Formula	Space group	Case	Method	Remark	Result	expt.
Hf3VC4	Pm-3m	-	r2SCAN	-	unit-cell parameter a 4.536 angstrom; ρ 11.29 g cm⁻³; mean nearest-neighbor separation 2.268 angstrom	-
monoclinic CdHgZnTe<sub>3</sub>	Cm	-	r2SCAN	-	unit-cell parameter a 15.03 angstrom; b-axis length 4.522 angstrom; c-axis lattice parameter 6.432 angstrom; ρ 6.398 g cm⁻³; mean nearest-neighbor separation 2.713 angstrom; angle between the a and c axes of the conventional cell 115.3 degrees	-
rhombohedral LaNiO<sub>3</sub>	-	-	PBEsol	-	unit-cell parameter a 5.411 angstrom; c-axis lattice parameter 12.94 angstrom; ρ 7.456 g cm⁻³; mean nearest-neighbor separation 2.021 angstrom; La–neighbour distance averaged over the 9 closest atoms 2.597 angstrom	a = 5.452, c = 13.157 Å (rhombohedral perovskite), density = 7.219 g/cm³ (rhombohedral)
trigonal MgCd<sub>3</sub>Se<sub>2</sub>Te<sub>2</sub>	P3m1	at 8 gigapascals	PBEsol	-	unit-cell parameter a 4.229 angstrom; c-axis lattice parameter 13.94 angstrom; ρ 5.961 g cm⁻³; mean nearest-neighbor separation 2.573 angstrom; average Cd-site bond length (4 nearest neighbors) 2.590 angstrom	-
orthorhombic CsInBr<sub>3</sub>	Imm2	(001)-plane biaxial strain: -3%	r2SCAN	-	unit-cell parameter a 9.047 angstrom; b-axis length 14.34 angstrom; c-axis lattice parameter 6.625 angstrom; ρ 3.766 g cm⁻³; mean nearest-neighbor separation 2.782 angstrom; shortest Cs–neighbor distance in the first coordination shell 3.586 angstrom	-
monoclinic Tl<sub>3</sub>In<sub>2</sub>Cl<sub>2</sub>Br<sub>3</sub>	Cm	(001)-plane biaxial strain: -2.4%	HSE06	-	unit-cell parameter a 15.20 angstrom; b-axis length 4.583 angstrom; c-axis lattice parameter 11.83 angstrom; ρ 5.362 g cm⁻³; mean nearest-neighbor separation 3.256 angstrom; shortest In–neighbor distance in the first coordination shell 3.202 angstrom	-
orthorhombic CdZnSSe	Pmm2	(001)-plane biaxial strain: +1.2%	r2SCAN	-	unit-cell parameter a 4.077 angstrom; b-axis length 4.128 angstrom; c-axis lattice parameter 5.741 angstrom; ρ 4.963 g cm⁻³; mean nearest-neighbor separation 2.444 angstrom; shortest Se–neighbor distance in the first coordination shell 2.465 angstrom	-
orthorhombic SnPbGe<sub>2</sub>	Pmc2<sub>1</sub>	-	r2SCAN	-	unit-cell parameter a 4.392 angstrom; b-axis length 7.619 angstrom; c-axis lattice parameter 7.232 angstrom; ρ 6.465 g cm⁻³; mean nearest-neighbor separation 2.674 angstrom; shortest Sn–neighbor distance in the first coordination shell 2.653 angstrom	-
orthorhombic TiRh<sub>5</sub>	Cmmm	+2% [001] uniaxial strain	r2SCAN	-	unit-cell parameter a 3.775 angstrom; b-axis length 11.43 angstrom; c-axis lattice parameter 3.890 angstrom; ρ 11.12 g cm⁻³; mean nearest-neighbor separation 2.665 angstrom; shortest Ti–neighbor distance in the first coordination shell 2.656 angstrom	-
monoclinic BiIn<sub>2</sub>SbTe<sub>6</sub>	Cm	-	r²SCAN+D3(BJ)	-	unit-cell parameter a 20.76 angstrom; b-axis length 4.292 angstrom; c-axis lattice parameter 7.406 angstrom; ρ 6.728 g cm⁻³; mean nearest-neighbor separation 2.966 angstrom; angle between the a and c axes of the conventional cell 97.27 degrees	-
antifluorite Rb2O	Fm-3m	-	HSE06	-	unit-cell parameter a 6.785 angstrom; ρ 3.976 g cm⁻³; mean nearest-neighbor separation 2.938 angstrom; Rb–neighbour distance averaged over the 4 closest atoms 2.938 angstrom	a = 6.742 Å (cubic), density = 4 g/cm³
epsilon-InSe	P-6m2	-	r²SCAN+D3(BJ)	-	unit-cell parameter a 4.023 angstrom; c-axis lattice parameter 16.89 angstrom; ρ 5.439 g cm⁻³; mean nearest-neighbor separation 2.645 angstrom; shortest In–neighbor distance in the first coordination shell 2.644 angstrom; first-shell In bond distance (max.) 2.786 angstrom	a = 4.005, c = 16.64 Å (X-ray diffraction); InSe (phase not stated): density = 5.55 g/cm³
monoclinic Ta<sub>5</sub>Pt	P2/m	-	r2SCAN	-	unit-cell parameter a 3.347 angstrom; b-axis length 4.609 angstrom; c-axis lattice parameter 6.975 angstrom; ρ 17.48 g cm⁻³; mean nearest-neighbor separation 2.796 angstrom; Pt–neighbour distance averaged over the 8 closest atoms 2.819 angstrom	-
orthorhombic ZnHg<sub>3</sub>Te<sub>4</sub>	Amm2	-	r2SCAN	-	unit-cell parameter a 4.558 angstrom; b-axis length 9.137 angstrom; c-axis lattice parameter 12.94 angstrom; ρ 7.257 g cm⁻³; mean nearest-neighbor separation 2.752 angstrom	-
MgPb2I6	C2/m	-1.5% uniaxial strain along [010]	r²SCAN+D3(BJ)	-	unit-cell parameter a 16.41 angstrom; b-axis length 4.337 angstrom; c-axis lattice parameter 10.49 angstrom; ρ 5.488 g cm⁻³; mean nearest-neighbor separation 3.067 angstrom; shortest Mg–neighbor distance in the first coordination shell 2.941 angstrom	-
trigonal RbMgAsCl<sub>6</sub>	P312	-	HSE06	-	unit-cell parameter a 6.528 angstrom; c-axis lattice parameter 7.404 angstrom; ρ 2.415 g cm⁻³; mean nearest-neighbor separation 2.595 angstrom; Cl–neighbour distance averaged over the 2 closest atoms 2.506 angstrom	-
orthorhombic Ti<sub>2</sub>NbAl<sub>5</sub>	Pmm2	-	r2SCAN	-	unit-cell parameter a 3.901 angstrom; b-axis length 4.017 angstrom; c-axis lattice parameter 8.135 angstrom; ρ 4.214 g cm⁻³; mean nearest-neighbor separation 2.749 angstrom	-
monoclinic AlScN<sub>2</sub>	C2/m	(100)-plane biaxial strain: -1.5%	r2SCAN	-	unit-cell parameter a 15.80 angstrom; b-axis length 2.987 angstrom; c-axis lattice parameter 5.207 angstrom; ρ 4.279 g cm⁻³; mean nearest-neighbor separation 2.091 angstrom; shortest Al–neighbor distance in the first coordination shell 2.030 angstrom	-
orthorhombic NbW<sub>2</sub>Mo<sub>9</sub>	Immm	(010)-plane biaxial strain: +0.75%	r2SCAN	-	unit-cell parameter a 4.511 angstrom; b-axis length 8.887 angstrom; c-axis lattice parameter 9.569 angstrom; ρ 11.46 g cm⁻³; mean nearest-neighbor separation 2.716 angstrom; shortest W–neighbor distance in the first coordination shell 2.725 angstrom	-
tetragonal Sr<sub>2</sub>NbO<sub>4</sub>	I4/mmm	-	r2SCAN	-	unit-cell parameter a 4.011 angstrom; c-axis lattice parameter 12.69 angstrom; ρ 5.404 g cm⁻³; mean nearest-neighbor separation 2.142 angstrom; shortest Sr–neighbor distance in the first coordination shell 2.419 angstrom; first-shell Sr bond distance (max.) 2.419 angstrom	-
monoclinic Na<sub>2</sub>CaSnSTe<sub>3</sub>	Cm	(100)-plane biaxial strain: +1%	r2SCAN	doubtful: two programs disagree under PBEsol	unit-cell parameter a 9.150 angstrom; lattice strain Δd/d<sub>0</sub> of the (100) planes -0.990 %	-
Ba4As2HBr	R-3m	+1.5% biaxial strain in the (0001) plane	r2SCAN	-	unit-cell parameter a 4.828 angstrom; c-axis lattice parameter 42.33 angstrom; ρ 4.547 g cm⁻³; mean nearest-neighbor separation 3.257 angstrom; shortest Br–neighbor distance in the first coordination shell 3.551 angstrom; first-shell Br bond distance (max.) 3.551 angstrom	-
monoclinic RbKCd<sub>2</sub>As<sub>2</sub>	C2/m	-	PBEsol	-	unit-cell parameter a 7.797 angstrom; b-axis length 4.527 angstrom; c-axis lattice parameter 10.33 angstrom; ρ 4.547 g cm⁻³; mean nearest-neighbor separation 2.954 angstrom; Rb–neighbour distance averaged over the 12 closest atoms 3.735 angstrom	-
B1 CaSe	-	-	r2SCAN	-	unit-cell parameter a 5.943 angstrom; ρ 3.767 g cm⁻³; mean nearest-neighbor separation 2.972 angstrom; Ca–neighbour distance averaged over the 6 closest atoms 2.972 angstrom	a = 5.92 Å (cF8), density = 3.8 g/cm³
tetragonal In<sub>4</sub>Ga<sub>3</sub>AlSb<sub>8</sub>	P-4m2	-	r2SCAN	-	unit-cell parameter a 4.486 angstrom; c-axis lattice parameter 25.43 angstrom; ρ 5.416 g cm⁻³; mean nearest-neighbor separation 2.719 angstrom	-
monoclinic Sn<sub>2</sub>PtS<sub>3</sub>Se<sub>3</sub>	Cm	-	r²SCAN+rVV10	-	unit-cell parameter a 19.11 angstrom; b-axis length 3.703 angstrom; c-axis lattice parameter 5.902 angstrom; ρ 6.086 g cm⁻³; mean nearest-neighbor separation 2.519 angstrom; angle between the a and c axes of the conventional cell 90.05 degrees	-
2H-WSe<sub>2</sub>	-	(0001)-plane biaxial strain: +1.5%	r²SCAN+D3(BJ)	-	unit-cell parameter a 3.349 angstrom; c-axis lattice parameter 12.99 angstrom; ρ 8.996 g cm⁻³; mean nearest-neighbor separation 2.541 angstrom; shortest Se–neighbor distance in the first coordination shell 2.541 angstrom; first-shell Se bond distance (max.) 2.541 angstrom	unstrained WSe2 (2H, P63/mmc): a = 3.286 Å; unstrained WSe2 (P63/mmc): density = 9.2 g/cm³
rhombohedral Be<sub>2</sub>CdZn<sub>2</sub>Se<sub>5</sub>	R3m	-	r2SCAN	-	unit-cell parameter a 3.916 angstrom; c-axis lattice parameter 48.77 angstrom; ρ 5.046 g cm⁻³; mean nearest-neighbor separation 2.341 angstrom	-
rhombohedral Ge<sub>2</sub>MnSe<sub>4</sub>	R-3m	-	r²SCAN+rVV10	-	unit-cell parameter a 3.710 angstrom; c-axis lattice parameter 38.64 angstrom; ρ 5.580 g cm⁻³; mean nearest-neighbor separation 2.556 angstrom; shortest Ge–neighbor distance in the first coordination shell 2.547 angstrom; first-shell Ge bond distance (max.) 2.547 angstrom	-
orthorhombic W<sub>2</sub>MoSi<sub>6</sub>	C222	-	r2SCAN	-	unit-cell parameter a 4.582 angstrom; b-axis length 7.941 angstrom; c-axis lattice parameter 6.600 angstrom; ρ 8.742 g cm⁻³; mean nearest-neighbor separation 2.559 angstrom	-
orthorhombic LaLuO<sub>3</sub>	Pnma	(001)-plane biaxial strain: +2%	r2SCAN	-	unit-cell parameter a 6.129 angstrom; b-axis length 8.540 angstrom; c-axis lattice parameter 5.718 angstrom; ρ 8.031 g cm⁻³; mean nearest-neighbor separation 2.249 angstrom; shortest Lu–neighbor distance in the first coordination shell 2.204 angstrom	-
rutile HfO<sub>2</sub>	P4<sub>2</sub>/mnm	(001)-plane biaxial strain: -2%	r2SCAN	-	unit-cell parameter a 4.720 angstrom; c-axis lattice parameter 3.250 angstrom; ρ 9.654 g cm⁻³; mean nearest-neighbor separation 2.043 angstrom; shortest O–neighbor distance in the first coordination shell 2.043 angstrom; first-shell O bond distance (max.) 2.077 angstrom	unstrained HfO2 (phase not stated): density = 10.108 g/cm³ (X-ray diffraction)